Computed values

Ag$_2$ScF$_5$ in Immm, under 6 GPa pressure
functional: DFT (r2SCAN)
lowest q = 0 optical phonon frequency ν$_{opt}$ (minus sign if imaginary): 75.76 cm^-1
average high-frequency dielectric constant: 2.961
directionally averaged long-wavelength refractive index: 1.721

NiZn$_3$ in I4/mmm
functional: DFT (r2SCAN)
intrinsic resistivity at 300 K: 8.9 μΩ·cm

BeZn4S3Se2 in R3m
functional: r2SCAN+D3(BJ)-ATM
m$_e$*: 0.19 m_0

Sr$_4$OSe$_3$ in R$\bar{3}$m
functional: SevenNet-l3i5 (machine-learned potential)
volume per atom: 27.5 A^3/atom

La$_2$AuCuGe$_2$ in P$\bar{6}$m2
functional: PET-OMat-S (machine-learned potential)
modulus of rigidity (Hill average): 37.38 GPa
polycrystalline Young's modulus (Hill): 96.18 GPa
C$_{11}$: 150.2 GPa
C$_{12}$: 58.50 GPa
C$_{13}$: 51.92 GPa
C$_{33}$: 83.24 GPa

GaAlPSb in P$\bar{4}$m2, under 3 GPa pressure
functional: DFT (r2SCAN)
lowest q = 0 optical phonon frequency ν$_{opt}$ (minus sign if imaginary): 55.16 cm^-1
lattice thermal conductivity at room temperature, averaged over x, y and z: 27.53 W/(m·K)
κ$_{ph}$(300 K) perpendicular to the c axis: 31.56 W/(m·K)
lattice thermal conductivity parallel to c (300 K): 19.49 W/(m·K)
directionally averaged lattice thermal conductivity at room temperature without isotope scattering: 28.36 W/(m·K)

PdIn$_2$ in I4/mcm, (100) plane strained biaxially by +1.6%
functional: MS0
electronic density of states near the Fermi level (within about 0.2 eV): 0.372 states/eV per atom

LaPdGa$_6$ in P4/mmm
functional: optPBE-vdW
theoretical energy band gap: 0.00 eV

CuAlS$_2$ in P$\bar{4}$m2
functional: PET-OMAD-S (machine-learned potential)
remark: without LO-TO splitting
top zone-centre optical mode: 449 cm^-1
experiment: CuAlS2 (I-42d): highest zone-centre phonon = 446 cm⁻¹ (single crystal, 300 K, Raman scattering)

chalcopyrite MgSiN$_2$
functional: DFT (LDA)
volume per atom: 10.4 A^3/atom

KRb3F8 in Immm
functional: DFT (r2SCAN)
ΔH$_f$: -1.82 eV/atom

FrCsAgAlCl6 in F-43m
functional: PBEsol+SOC
incompressibility: 33 GPa

Cu$_2$CdSnS$_2$Te$_2$ in C2
functional: hybrid DFT (HSE06)
volume per atom: 25.7 A^3/atom

Na$_2$YAuI$_5$Br in P1
functional: DFT-PBEsol
remark: doubtful
m$_e$*: 1.09 m_0

Ba$_2$HgSOBr$_2$ in Cm
functional: optB88-vdW
remark: doubtful: it includes the strain energy of another functional's geometry
ΔH$_f$: -2.00 eV/atom

SrCu$_2$SiAs in I4mm, at the lattice parameters of SrPd$_2$SiAs
functional: DFT (r2SCAN)
ρ$_{ab}$ (phonon-limited, 300 K): 27.94 μΩ·cm
300 K lattice-scattering resistivity along c: 26.77 μΩ·cm
e-ph coupling constant: 0.426
electron mean free path (EMFP) at room temperature: 7.721 nm

K$_2$PtS$_2$ in Immm
functional: PET-OMAD-S (machine-learned potential)
volume per atom: 23.6 A^3/atom
experiment: volume = 23.82 Å³/atom (diffraction)

HfZrV$_{10}$ in C2/m, (001) plane strained biaxially by +0.8%
functional: DFT (LDA)
electronic density of states near the Fermi level (within about 0.4 eV): 1.646 states/eV per atom

SrYAgSe$_3$ in Cmcm
functional: DFT (LDA)
volume per atom: 23.8 A^3/atom

K$_2$MoOBr$_5$ in I4mm
functional: MACE-MPA-0 (machine-learned potential)
remark: doubtful: it relaxed to a cell whose proportions differ from the given one's by over 8%
volume per atom: 32.7 A^3/atom

V$_2$Sn in I4/mmm, under 3 GPa pressure
functional: r2SCAN-L
theoretical energy band gap: 0.00 eV

Ag$_4$Pd$_2$GaAl in P$\bar{6}$m2
functional: AM05
remark: doubtful: it includes the strain energy of another functional's geometry
ΔH$_f$: -0.17 eV/atom

B$_3$N$_2$As in I$\bar{4}$m2, under 7.5 GPa pressure
functional: MN15-L
theoretical energy band gap: 0.93 eV

CuY$_2$S$_3$ in P$\bar{3}$m1
functional: DFT (r2SCAN)
electronic density of states near the Fermi level (within about 0.2 eV): 0.241 states/eV per atom
ħω_p (directional average): 3.353 eV
free-carrier plasma energy in the ab plane: 4.039 eV
c-axis Drude plasma frequency: 1.051 eV
orientation-averaged ρλ product: 26.41 10⁻¹⁶ Ω m²
bulk resistivity × MFP, basal plane: 18.17 10⁻¹⁶ Ω m²